First-principles data

BaEr2ZnO5 (space group Pnma) by BLYP => volume 14.4 Å³ per atom [lab value: volume = 13.70 Å³/atom (diffraction)]
Na3Li(SO4)2·6H2O (space group R3c, no. 161) by AM05 => volume 10.0 Å³ per atom
pyrochlore Y2Ti2O7 by MS2 => volume 11.7 Å³ per atom [lab value: volume = 11.70 Å³/atom (293 K, diffraction)]
Bi2CdS4 (space group C2/m, no. 12) by r2SCAN meta-GGA => volume 25.1 Å³ per atom
CsIO3 (space group R3m, no. 160) by PBE+D3 => volume 20.7 Å³ per atom [lab value: volume = 20.37 Å³/atom (296 K, diffraction)]
LiMgVO4 (space group Cmcm, no. 63) by DFT-LDA => volume 10.3 Å³ per atom [lab value: volume = 10.80 Å³/atom (293 K, diffraction)]
Si by revPBE+D3 (remark: D3 may have made this false) => volume 19.6 Å³ per atom [lab value: volume = 20.02 Å³/atom (diffraction)]
Cs2CO3 (space group P21/c) by r2SCAN meta-GGA => volume 21.2 Å³ per atom [lab value: volume = 21.21 Å³/atom (diffraction)]
orthorhombic Mo2C by r2SCAN meta-GGA => volume 12.5 Å³ per atom
rock-salt YbSe (space group Fm-3m) by PBE0 => volume 26.5 Å³ per atom [lab value: volume = 26.09 Å³/atom (diffraction)]
RuSe2 (space group Pa-3, no. 205) by optB88-vdW => volume 18.2 Å³ per atom [lab value: volume = 17.41 Å³/atom (diffraction)]
CsCl-type CsI (space group Pm-3m, no. 221) by DFT (PBEsol) => volume 45.8 Å³ per atom [lab value: volume = 47.62 Å³/atom (diffraction)]
2H-WSe2 by optB88-vdW => volume 21.2 Å³ per atom [lab value: volume = 20.26 Å³/atom (diffraction)]
A15 Nb3Ge by PBE+D3 => volume 16.6 Å³ per atom [lab value: volume = 17.25 Å³/atom (diffraction)]
cubic GaMo4S8 by vdW-DF3-opt2 => volume 17.7 Å³ per atom [lab value: volume = 17.77 Å³/atom (diffraction)]
CsCdAuS2 (space group Cmme, no. 67) by rev-vdW-DF2 => volume 27.9 Å³ per atom [lab value: volume = 27.93 Å³/atom (diffraction)]